First-principles data

[SevenNet-l3i5 (machine-learned potential)] HfTiIr2 in Pmma, orthorhombic, 2/2 superlattice: formation energy from the elements = -0.9 eV/atom
[LAK] Zr4RhFe in I422, tetragonal (remark: doubtful: it includes the strain energy of another functional's geometry): formation energy from the elements = -0.1 eV/atom
[DFT (r2SCAN)] PrNi2In in Pmma, orthorhombic: formation energy from the elements = -0.5 eV/atom
[DFT (PBEsol)] PbCu2O3 in Pmmn, orthorhombic: formation energy from the elements = -0.7 eV/atom
[PET-OMAD-S (machine-learned potential)] Nb3V3Ru2 in Amm2, orthorhombic, 1/1 superlattice: formation energy from the elements = -0.2 eV/atom
[DFT (PBEsol)] Co2ZrGe2 in I4/mmm, tetragonal: formation energy from the elements = -0.6 eV/atom
[DFT (r2SCAN)] Na2Cu2BrClI2 in P3m1, 1 + 1 superlattice: formation energy from the elements = -1.1 eV/atom
[MS-PBEl] CeZrS4 in P4/mmm, 1 + 1 superlattice: formation energy from the elements = -1.5 eV/atom
[WC] Heusler TiCo2Sn (remark: doubtful: it includes the strain energy of another functional's geometry): formation energy from the elements = -0.4 eV/atom; vs lab value: formation enthalpy -154 kJ/mol (powder, 298 K, high-temperature direct synthesis calorimetry)
[DFT (r2SCAN)] V2RuPt in Pmmm, orthorhombic, 1/1 superlattice: formation energy from the elements = -0.4 eV/atom
[DFT (r2SCAN)] Mg4TiIn in Amm2, orthorhombic (remark: doubtful: it includes the strain energy of another functional's geometry): formation energy from the elements = 0.0 eV/atom
[PET-OMAD-S (machine-learned potential)] BiInAs2 in R3m, rhombohedral: formation energy from the elements = 0.0 eV/atom